BN (Immm)
functional: r2SCAN+D4, harmonic
lowest zone-center optical phonon frequency from r2SCAN (imaginary modes shown as negative): 186 cm-1
ω$_{max}$(Γ) (r2SCAN, no LO-TO splitting): 1527 cm-1
softest cell-doubling zone-boundary phonon in r2SCAN (imaginary frequencies given as negative): 113 cm-1
r²SCAN minimum phonon frequency (negative if imaginary, otherwise set to 0): 0 cm-1
ω$_{max}$ (r2SCAN): 1636 cm-1
average phonon frequency ⟨ω⟩ calculated with r2SCAN: 826 cm-1
experimental value: BN (hexagonal layered (h-BN), P63/mmc): highest zone-centre phonon 1365 cm⁻¹ (powder, Raman spectroscopy)

BiPdS (P213)
functional: PBEsol
coherence length ξ of the defect-free superconductor: 1252 nm
electron–phonon coupling constant times mean square phonon energy: 160 meV²
London penetration depth λ$_L$ in the clean limit: 87 nm
electron-phonon-coupling-weighted log-average phonon energy: 14.4 meV

ZrMo3Tc4 (Im-3m)
functional: r²SCAN
average volume per atom: 15.6 A^3/atom

Ra$_3$B$_2$Se$_6$ (R$\bar{3}$c)
functional: r2SCAN+rVV10
net magnetic moment μ: 0.00 μB/atom

LiTl$_2$Bi (Fm$\bar{3}$m)
functional: r²SCAN
net magnetic moment μ: 0.00 μB/atom

Cr$_2$SeSCl$_2$ (Pmm2)
functional: r2SCAN+rVV10
effective hole mass m$_h$* along the direction of largest mass: 10.63 m₀
energy separation between the highest and second-highest valence bands at the VBM k-point: 0.23 eV
smallest splitting between the lowest and next conduction bands near the conduction band minimum: 0.01 eV
smallest separation ΔE$_{min}$ to the next band for near-edge hole states: 0.12 eV

InPS$_4$ (I$\bar{4}$)
functional: r2SCAN+rVV10
calculated Kane energy E$_P$ of the lowest direct interband transition: 1.16 eV
calculated blueshift of the optical absorption onset from the electronic band gap: 0.15 eV

LiMgGa (Pnma)
functional: r²SCAN
solar absorptance of a flat surface: 34 %
LSPR quality factor −ε′/ε″ (λ = 350 nm): 1.40
reflectance (350 nm): 74 %
luminous transmittance in daylight (10 nm film): 11 %
350 nm reflectivity contrast between light polarizations: 9 points
intermediate-to-maximum principal plasma frequency ratio: 0.90

ordered Ta$_{0.5}$Nb$_{0.5}$S$_2$ (P$\bar{6}$m2), wavelength: 633, thickness: 10
functional: r2SCAN, for the best-conducting or the mean polarisation
E$_{pl}$ of the lowest plasmon mode (best-conducting or average polarization): 22.41 eV

LiRuAs (P4/nmm)
functional: r²SCAN
average volume per atom: 16.4 A^3/atom

Cs$_2$AgScF$_6$ (Fm$\bar{3}$m)
functional: r²SCAN
net magnetic moment μ: 0.00 μB/atom

YZn$_4$Al$_4$P$_8$ (P$\bar{3}$m1)
functional: r2SCAN, Reuss's bound at 300 K
r2SCAN Reuss-averaged bulk modulus at room temperature: 81.1 GPa

Pb$_3$O$_2$(CO$_3$) (P2$_1$/m)
functional: r2SCAN+rVV10
net magnetic moment μ: 0.00 μB/atom

KLa$_2$CuTeS$_3$ (R3m)
functional: HSE06
calculated band gap E$_g$: 1.89 eV

YSc$_2$B$_2$N$_3$ (Cmmm)
functional: PBEsol
net magnetic moment μ: 0.00 μB/atom

NaLuHg2O4 (P2/c)
functional: r²SCAN
net magnetic moment μ: 0.00 μB/atom

K2SiAs2 (Ibam)
functional: r2SCAN+rVV10
net magnetic moment μ: 0.00 μB/atom

ZrCd (P4mm)
functional: r²SCAN
remark: the magnetic order is undecided
net magnetic moment μ: 0.00 μB/atom

InIrSe (Pmn2$_1$)
functional: PBE
ΔH$_f$: -0.22 eV/atom

L10 PdZn (P4/mmm)
functional: r²SCAN
crystallographic density D$_x$: 10.25 g cm⁻³
E$_{compound}$ − E$_{competing}$ phases: -69 meV per atom
E$_{coh}$: 3.38 eV/atom
electronic density of states at the Fermi level N(E$_F$): 0.20 per eV per atom

double perovskite LiSr$_2$ReO$_6$ (I4/m)
functional: an independent-particle absorption spectrum (r2SCAN, shifted to HSE06's gap)
birefringence Δn at 589 nm: 0.006
refractive index at a wavelength of 589 nm: 2.34
calculated blueshift of the optical absorption onset from the electronic band gap: 0.35 eV

SrInPbH (P3m1)
functional: r²SCAN
net magnetic moment μ: 0.00 μB/atom

KNa$_3$Al$_4$Si$_4$O$_{16}$ (I$\bar{4}$)
functional: r²SCAN
max. k_t²: 2.5 %
maximum longitudinal piezoelectric strain coefficient: 5.8 pC/N
maximum longitudinal piezoelectric stress coefficient: 0.35 C/m²
max. clamped-film piezoelectric constant e31,f: 0.50 C/m²
maximum piezoelectric voltage constant g$_{33}$: 109.9 mV m/N
highest thin-film figure of merit for energy harvesting (e31,f²/ε): 4.1 GPa

MgIn$_2$ (Cmmm)
functional: PBEsol
electron-phonon-coupling-weighted log-average phonon energy: 8.3 meV
London penetration depth λ$_L$ in the clean limit: 30 nm
coherence length ξ of the defect-free superconductor: 874 nm
spread of SC gap Δ(k) over the FS: 33 %
electron–phonon coupling constant times mean square phonon energy: 76 meV²